{"formula": "Cd2Cr3RhSe8", "sg": "C2/c", "xc": "r²SCAN", "net spin moment [μB/atom]": 0.6}
{"formula": "Rb2CoO3", "sg": "Cmcm", "xc": "r2SCAN+U", "calculated minimum direct band gap [eV]": 1.82}
{"formula": "NaSbTe2", "sg": "Cc", "xc": "HSE", "calculated minimum direct band gap [eV]": 1.05, "lab value": "NaSbTe2 (alloy, Fm-3m): band gap 0.47 eV"}
{"formula": "RuOCl2F", "sg": "P42/mnm", "xc": "r2SCAN+rVV10", "enthalpy of formation [eV per atom]": -1.1}
{"formula": "VWF6", "sg": "R-3", "xc": "r2SCAN+U", "V/N [Å³ per atom]": 14}
{"formula": "Sr2NiRhO6", "sg": "R-3", "xc": "r2SCAN+U", "maximum local magnetic moment [Bohr magnetons]": 1.64, "saturation magnetisation μ_0M_s [T]": 0.00, "energy of the lowest non-ferromagnetic order relative to the ferromagnetic state [meV per magnetic atom]": -8}
{"formula": "Fe2S3", "sg": "R-3c", "xc": "r²SCAN", "max. AM spin splitting [eV]": 0.44, "energy of the lowest non-altermagnetic order relative to the lowest altermagnetic order [meV per magnetic atom]": 176.3}
{"formula": "HfAuAl", "sg": "R3m", "xc": "r²SCAN", "net spin moment [μB/atom]": 0.0}
{"formula": "B2 YRh", "sg": "Pm-3m", "xc": "r²SCAN", "enthalpy of formation [eV per atom]": -0.9, "lab value": "formation enthalpy -152 kJ/mol"}
{"formula": "Ba3(BO3)2", "sg": "Cmc21", "xc": "r²SCAN", "D_calc [g cm⁻³]": 4.45, "decomposition energy ΔEd (compound minus competing phases) [meV per atom]": 114, "cohesive energy (E_coh) [eV per atom]": 6.14}
{"formula": "RbAsF6", "sg": "Fm-3m", "xc": "PBE0", "calculated minimum direct band gap [eV]": 9.23, "D_calc [g cm⁻³]": 2.39, "decomposition energy ΔEd (compound minus competing phases) [meV per atom]": 7}
{"formula": "Mg7Pd", "sg": "Im-3m", "xc": "r²SCAN", "enthalpy of formation [eV per atom]": -0.1}